In3Ag2Co2Sb3 (space group P3m1) (at 2 GPa) was studied in HSE12s, where its computed E_gap equals 0.00 eV.
Within PET-OMat-S (machine-learned potential), alpha-Al2SrO4 ((010) plane strained biaxially by -1.5%, remaining dimensions unchanged) is found to have a strain energy of 3.874 meV/atom and a direction-averaged in-plane stress σ_ip (positive for tension) of -2.986 GPa.
Within BEEF-vdW, Al2TaO4 (space group Imma) is found to have a computed E_gap of 0.00 eV.
wolframite-type MoNiO4 (biaxial ε_∥ = -2%, (001) plane) was studied in r2SCAN meta-GGA, where its magnetization M equals 0.33 μ_B/atom.
CoAgRb2Cl6 (space group P-3m1) was studied in WC (remark: doubtful: it includes the strain energy of another functional's geometry), where its formation energy per atom equals -1.18 eV per atom.
SrMnSn3 (space group Pm-3m) was studied in SevenNet-l3i5 (machine-learned potential) (remark: not the ground state), where its formation energy per atom equals -0.17 eV per atom.
Within DFT (PBEsol), Pt3Al3Ti2 (space group R-3m) (remark: doubtful: the average over energy may be far from the value at the Fermi level itself, and can even change the other way) is found to have a density of states N(E) averaged over approximately E_F ± 0.4 eV of 0.627 states/eV per atom.
Bi5SiS4 (space group I4/m) was studied in DFT (PBEsol) (remark: without LO-TO splitting), where its highest-frequency Γ mode without LO–TO splitting equals 244 cm-1.
Within DFT (PBEsol), AgNi (space group Pmma) (spin polarization neglected) is found to have a density of states N(E) averaged over approximately E_F ± 0.4 eV of 1.719 states/eV per atom and a ΔE relative to the ferromagnetic (FM) start of 2.62 meV per Ni atom.
RuScSr2O6 (space group P4/mmm) (P4/mmm atomic arrangement with 67% mixed pairs) was studied in r2SCAN meta-GGA, where its density of states N(E) averaged over approximately E_F ± 0.4 eV equals 0.546 states/eV per atom and its energy relative to the ordered Fm-3m structure equals 109.9 meV/atom.
Fe17La2 (space group R-3m) (biaxial ε_∥ = -2%, (0001) plane) was studied in HSE06 hybrid DFT, where its computed E_gap equals 0.00 eV.
Within HSE06 hybrid DFT, KSbF6 (space group R-3) (at the lattice parameters of KUF6) is found to have a computed E_gap of 7.53 eV.
Al4Cr (space group I4/m) was studied in PBEsol+DMFT, where its largest local d moment surviving at long times in the paramagnet equals 0.725 μB, its largest equal-time local magnetic moment of any d shell equals 2.082 μB and its quasi-particle mass in units of the bare band mass equals 1.658.
Within PET-MAD-S 1.6 (machine-learned potential), Ca2SnO4 (space group Pbam) (+1% biaxial strain in the (100) plane) is found to have an atomic volume of 13.2 A^3/atom. Measurements on unstrained Ca2SnO4 (Pbam) find a volume of 13.02 Å³/atom (diffraction).
Within HSE12s, Ni6PdMn2Fe3 (space group Pmm2) (remark: doubtful: the cell isn't fully relaxed) is found to have an atomic volume of 13.9 A^3/atom.
Ba2BiNbO6 (space group I4/m) was studied in TASK, where its computed E_gap equals 3.05 eV. Measurements on Ba2BiNbO6 (double perovskite, R-3) find a band gap of 2.8 eV (film, 300 K, UV-vis-NIR absorption).
BaHfNb2O8 (space group P-3m1) was studied in DFT (PBEsol), where its atomic volume equals 17.7 A^3/atom.
Within r2SCAN meta-GGA, Al8Au (space group I4/mmm) (biaxial ε_∥ = +0.75%, (100) plane) is found to have an atomic volume of 16.1 A^3/atom.
Zn5Pb3S6Te2 (space group P3m1) (at the lattice parameters of Cd3Zn5S6Te2) was studied in vdW-DF2, where its computed smallest direct gap equals 0.706 eV.
Within PET-MAD-S 1.6 (machine-learned potential), SnHgLi2S2Se2 (space group Fmm2) is found to have an atomic volume of 24.6 A^3/atom.
Au2CaGeS2Se2 (space group C2) (biaxial ε_∥ = +2.4%, (100) plane) was studied in rev-vdW-DF2, where its reciprocal of the direction-averaged inverse hole effective mass equals 0.626 m0, its strain energy equals 3.395 meV/atom and its direction-averaged in-plane stress σ_ip (positive for tension) equals 0.956 GPa.
Within DFT-LDA, CoBaSeSO8 (space group Cm) (parallel (FM) spin order) is found to have a magnetization M of 0.25 μ_B/atom.
Within r2SCAN meta-GGA, GaAuSe2 (space group P4_2/m) is found to have a computed E_gap of 2.45 eV.
Within DFT (PBEsol), AgBGeO4 (space group I-4) (remark: doubtful) is found to have a reciprocal of the direction-averaged inverse hole effective mass of 2.985 m0.